Computed values

Task: estimate the vdW-DF-cx result for C14 TaFe2.
Answer: net spin moment 0.14 μB/atom

Q: What does r²SCAN+D4 give for tetragonal cesium superoxide (remark: in its own antiferromagnetic order)?
A: The net spin moment is 0.00 μB/atom.

Q: What does PBE0 give for orthorhombic Cs2AgF4 in Cmce?
A: The net spin moment is 0.14 μB/atom.
As measured, Cs2AgF4 (Cmce) has a saturation moment per atom of 0.1286 μB (saturation magnetization).

Task: estimate the AM05 result for spinel iron orthogermanate.
Answer: net spin moment 1.14 μB/atom

Q: What does LDA give for orthorhombic CuFe2S3 (remark: it relaxed far from the starting structure)?
A: The net spin moment is 0.00 μB/atom.

Task: estimate the r²SCAN0 result for hexagonal holmium manganite in P63cm (remark: 4f moments left out).
Answer: net spin moment 0.27 μB/atom

Task: estimate the PBE+U result for LiMnPO4 in Pnma (remark: in its own antiferromagnetic order).
Answer: net spin moment 0.00 μB/atom

Q: What does r²SCAN+D4 give for tetragonal triuranium silicide in I4/mcm?
A: The net spin moment is 0.39 μB/atom.